DFT results

Calculations on Fe4Pd3Ni [I4/mmm] with LDA (VWN) yield a calculated band gap of 0.00 eV.
Calculations on gray arsenic (at 0.5 gigapascals) with r2SCAN+D3(BJ) yield a lattice parameter along the a axis of 3.754 Å, a ρ_calc of 5.836 g/cm³, a mean nearest-neighbor separation of 2.512 Å, a shortest As nearest-neighbour distance of 2.512 Å, a maximum first-shell As–neighbour separation r_max of 2.512 Å and a relative volume change of -1.597 %. Experiment gives As (R-3m) at ambient pressure a = 3.76, c = 10.555 Å (powder, 298 K). Experiment gives As (gray arsenic (α), R-3m) at ambient pressure a density of 5.73 g/cm³.
With HSEsol, we obtain for orthorhombic CaFeRhP2 [F222] (ordered I-4m2 structure) an electronic DOS in a window of about ±0.4 eV centered on the Fermi energy of 0.228 states/eV per atom.
Calculations on tetragonal chromium nitride (CrN) [I4/mmm] with r2SCAN+rVV10 yield a magnetic moment of 0.00 μB/atom.
With optB86b-vdW, we obtain for trigonal SrScAg2Ga2 [P-3m1] (uniaxial strain ∥ [0001]: +2.25%, transverse dimensions constant) an electronic DOS in a window of about ±0.2 eV centered on the Fermi energy of 0.555 states/eV per atom, a strain-induced change in total energy of 2.622 meV per atom and a uniaxial stress (+ tensile, − compressive) of 1.901 GPa.
Calculations on PbSi5Ge6 [P3m1] with HISS+SOC yield a calculated band gap of 0.00 eV.
With AM05, we obtain for tetragonal MnGaGe [P4/nmm] (non-spin-polarized) (remark: doubtful: it includes the strain energy of another functional's geometry) a ΔE vs. FM start of -6.04 meV per Mn atom.
Calculations on cubic perovskite rubidium calcium hydride (+1.6% isotropic strain within the (001) plane) with PBEsol+D3(BJ) yield a calculated lowest direct bandgap of 3.016 eV.